With HSE06, we obtain for CuAu-ordered In0.5Al0.5As a calculated energy band gap of 1.4 eV.
With GGA-PBEsol, we obtain for Ni3 Pt1 Si4 Ti4 (space group Pm, #6) ((001)-plane biaxial strain: -1.2%) a total energy per atom referenced to zero strain of 4.334 meV atom⁻¹ and a mean in-plane stress (negative in compression) of -4.431 GPa.
With GGA-PBEsol, we obtain for InAlPAs (space group Pmm2) (+2% uniaxial strain along [100], other dimensions held) a nearest-neighbor distance averaged over all atoms of 2.469 Å, a smallest first-neighbour distance of arsenic of 2.470 Å and a distance from arsenic to the furthest atom in its first coordination sphere of 2.621 Å.
With r2SCAN+D3(BJ), we obtain for Sn2Se3Te (space group P-3m1) a formation energy per atom of -0.3 eV atom⁻¹.
With PBE+D3(BJ), we obtain for Bi1 S4 Ta1 (space group P-6m2, #187) a DOS within ~0.2 eV of EF of 0.738 states/eV per atom.
Calculations on TaW (space group Pm-3m) with PET-MAD-S 1.6 (machine-learned potential) yield a mean atomic volume of 17 Å³ per atom.
Calculations on In3 Sb1 Se1 Te5 (space group Cm, #8) with PET-OMat-S (machine-learned potential) (remark: without LO-TO splitting) yield a highest-frequency Γ mode without LO–TO splitting of 179 cm⁻¹.
When Pt (Fm-3m) at ambient pressure is measured, the volume is 15.08 Å³/atom (diffraction). Calculations on Pt (space group Fm-3m) (at 4 GPa) with GGA-PBEsol yield a mean atomic volume of 15 Å³ per atom.
With GGA-PBE, we obtain for Au2 Ni1 Pt1 (space group P2/m, #10) a largest local magnetic moment (spin contribution) of 0.520 μ_B.
With r²SCAN, we obtain for Nb1 O5 Ta1 (space group Pmm2, #25) ([100]–[001] shear strain: +3.38%) a total energy per atom referenced to zero strain of 2.975 meV atom⁻¹ and a shear stress τ of 2.022 GPa.
Calculations on NiPbO3 (space group R3c) with PBE+U yield a formation energy per atom of -1.3 eV atom⁻¹.
Calculations on Al1 B3 N4 (space group Pmm2, #25) with HSE06 yield a calculated lowest direct band-gap energy E_dir of 4.281 eV.
Calculations on Al2 As2 B1 Sb1 (space group P3m1, #156) with PET-OMat-S (machine-learned potential) yield an elastic modulus C44 of 34.10 GPa.
With GGA-PBE, we obtain for Fe3 Pd2 Pt1 (space group P4/mmm, #123) a mean atomic volume of 14 Å³ per atom.
With PBE+U, we obtain for K2MgFeF6 (space group Cmmm) a largest local magnetic moment (spin contribution) of 3.790 μ_B.
With GGA-PBEsol, we obtain for ordered Zn0.25Hg0.75Se (space group P-43m, #215) a calculated energy band gap of 0.0 eV.
With r²SCAN, we obtain for Hf1 O6 Sn1 Sr2 (space group I4/m, #87) a calculated energy band gap of 4.9 eV.
Calculations on NaGaSi2O6 clinopyroxene with HSE06@PBE yield a calculated lowest direct band-gap energy E_dir of 6.017 eV.
Experiment gives BaIrO3 (9R, C2/m) an optical gap of 0.15 eV (single crystal, approximate, gap opening below the 180 K magnetic transition). With LDA, we obtain for BaIrO3 (space group Pm-3m) a calculated energy band gap of 0.0 eV.
As measured, unstrained Mn1 O1 (Fm-3m) has a volume of 10.99 Å³/atom (diffraction). Calculations on Mn1 O1 (space group I-4m2, #119) ((001)-plane biaxial strain: +1.5%) with rigid-ion Morse (force field) (remark: doubtful: it relaxed to a cell whose proportions differ from the given one's by over 8%) yield a mean atomic volume of 14 Å³ per atom.
Measurements on MgGeN2 (Pna21) find a band gap of 4.28 eV (film, optical transmittance). Calculations on MgGeN2 (space group P3m1) with HSE06 yield a calculated lowest direct band-gap energy E_dir of 1.205 eV.
Calculations on ordered Sc0.5Al0.5N (space group P4/mmm, #123) with GGA-PBE yield a calculated energy band gap of 0.7 eV.
Calculations on Ge3 Hf1 O8 (space group C2/m, #12) (in the TiGe3O8 lattice) with GGA-PBEsol yield an orientationally averaged effective hole mass (harmonic average) of 1.430 mₑ.
Measurements on Ir1 Sn2 (Fm-3m) at ambient pressure find a volume of 21.22 Å³/atom (diffraction). Calculations on Ir1 Sn2 (space group Fm-3m, #225) (at 1 GPa) with GGA-PBEsol yield a mean atomic volume of 21 Å³ per atom.